Calculated properties

r2SCAN predicts that LiBiTi2O6 (space group R3) (+1% biaxial strain in the (0001) plane) has an average volume per atom of 11.6 Å3/atom. PBEsol gives orthorhombic ordered AlP0.125As0.75Sb0.125 (space group Pmm2) (remark: doubtful) a harmonic mean of the directional hole effective masses of 0.422 m_e. PBEsol gives trigonal ordered Hf0.375Zr0.625N (space group P3m1) (remark: doubtful: it includes the strain energy of another functional's geometry) an E_form of -2.13 eV atom⁻¹. PET-OMat-S (machine-learned potential) gives dhcp palladium (remark: without LO-TO splitting) a highest Γ-point phonon frequency of 209 cm^-1. LAK gives HfTi2VO8 (space group P-4m2) (+3.6% biaxial strain in the (001) plane) a largest local spin magnetic moment μ_spin of 0.966 μ_B. PBEsol gives monoclinic HfWO4 (space group Pc) a N(E) within ~0.4 eV of EF of 0.338 states/eV per atom. HSE03 gives Si5Ge7 (space group Cm) (remark: doubtful: the step to a band edge, which was taken from another method's bands, may not hold here) a calculated minimum direct band gap of 0.683 eV. MACE-MPA-0 (machine-learned potential) predicts that tetragonal Zr4CoCu (space group I422) has an E_form of -0.18 eV atom⁻¹. PBEsol predicts that PbZrO2Se (space group P4/mmm) (at 7.5 GPa) (remark: without LO-TO splitting) has a highest Γ-point phonon frequency of 486 cm^-1. rev-vdW-DF2 predicts that AlBN2 (space group R32) has an E_form of -1.02 eV atom⁻¹. PET-OMat-S (machine-learned potential) gives monoclinic AgBiBr4 (space group P2/m) (at 1 GPa) an average volume per atom of 32.1 Å3/atom. PBE predicts that Be3La2P4 (space group P-6m2) has an a-axis lattice constant of 7.426 angstrom, a c-axis length of 4.219 angstrom, a density ρ of 3.533 g/cm^3, a mean nearest-neighbour distance of 2.306 angstrom, a minimum first-shell coordination distance d_min of Be of 2.046 angstrom and a maximum first-shell bond length around beryllium of 2.186 angstrom. r2SCAN+D3(BJ) gives Nd2Hf2O7 (space group Fd-3m) a total magnetic moment per atom of 0.55 Bohr magnetons per atom. rev-vdW-DF2 predicts that 3R graphite (carbon) ((0001)-plane biaxial strain: +1.5%) has a strain perpendicular to the (0001) plane of 0.285 %. PBEsol gives orthorhombic K2SbNbO6 (space group Pmm2) (remark: doubtful) a harmonic mean of the directional hole effective masses of 1.176 m_e. r2SCAN predicts that rhombohedral NiBi2SiO6 (space group R3) has a total magnetic moment per atom of 0.20 Bohr magnetons per atom. AM05 gives monoclinic ordered GaAs0.5P0.5 (space group Cm) (uniaxial strain ε = +2% along [001]) a calculated minimum direct band gap of 0.989 eV. In experiments on GaAs0.5P0.5 (alloy, F-43m), the smallest direct gap is 2.04 eV (polycrystal, 1e+17 carriers per cm³, 300 K, electroreflectance). PET-OMat-S (machine-learned potential) predicts that a free-standing 2D crystal of molybdenum(IV) sulfide (ε_biax = +2.4% in plane) (remark: without LO-TO splitting) has a highest Γ-point phonon frequency of 448 cm^-1. PBEsol gives orthorhombic TaRe (space group Cmmm) (uniaxial strain ε = +1% along [010]) a calculated band gap of 0.00 eV. PBE+D3(BJ) gives hexagonal MoVS2Se2 (space group P-6m2) ((0001)-plane biaxial strain: -0.75%) an a-axis lattice constant of 3.193 angstrom, a c-axis length of 12.05 angstrom, a density ρ of 5.757 g/cm^3, a mean nearest-neighbour distance of 2.433 angstrom, a minimum first-shell coordination distance d_min of Mo of 2.510 angstrom and a maximum first-shell bond length around molybdenum of 2.510 angstrom. PBEsol predicts that hexagonal MoNi (space group P-6m2) has a density ρ of 9.886 g/cm^3, a mean nearest-neighbour distance of 2.619 angstrom, an a-axis lattice constant of 2.659 angstrom, a c-axis length of 4.243 angstrom and an average nearest-neighbor distance at the 12-coordinate Mo site of 2.639 angstrom. rVV10 gives monoclinic TeMoO6 (space group Pm) a calculated band gap of 0.00 eV. PET-OMAD-S+D3(BJ) (machine-learned potential) predicts that hexagonal ordered Al0.25Ga0.75BNAs (space group P-6m2) has an average volume per atom of 15.0 Å3/atom. PW91 predicts that orthorhombic ScTaB4 (space group Pmmm) (remark: doubtful: it includes the strain energy of another functional's geometry) has an E_form of -0.89 eV atom⁻¹. r2SCAN gives stannite Cu2HgGeS4 (space group I-42m) (+2.25% biaxial strain parallel to (001), zero out-of-plane strain) (remark: without LO-TO splitting) a highest Γ-point phonon frequency of 347 cm^-1. PBE predicts that Ba3ZrTi2O9 (space group Amm2) (+1% biaxial strain in the (100) plane) has an average volume per atom of 14.4 Å3/atom. optB88-vdW gives PbGe4Se3Te2 (space group R3m) (+2.4% biaxial strain in the (0001) plane, other dimensions held) a calculated minimum direct band gap of 0.873 eV. r2SCAN predicts that δ′-dititanium nitride ((100)-plane biaxial strain: -1.5%) has a N(E) within ~0.2 eV of EF of 0.432 states/eV per atom. PBE predicts that cubic zinc telluride (space group F-43m) ((001)-plane biaxial strain: +1%) has an average volume per atom of 29.8 Å3/atom. Experimentally, unstrained ZnTe (F-43m) has a volume of 28.22 Å³/atom (diffraction). LDA predicts that PbHgSSe (space group P4/mmm) has a N(E) within ~0.2 eV of EF of 0.245 states/eV per atom and a mean carrier speed at the Fermi energy of 6.811 10⁵ m/s. LDA predicts that rhombohedral BiAlO3 (space group R3m) has a harmonic mean of the directional hole effective masses of 1.408 m_e. PBE gives monoclinic Sb2AsPO10 (space group C2) (uniaxial strain ε = -1.5% along [001]) a maximum first-shell bond length around phosphorus of 1.559 angstrom and a mean strain normal to the load axis of 0.111 %.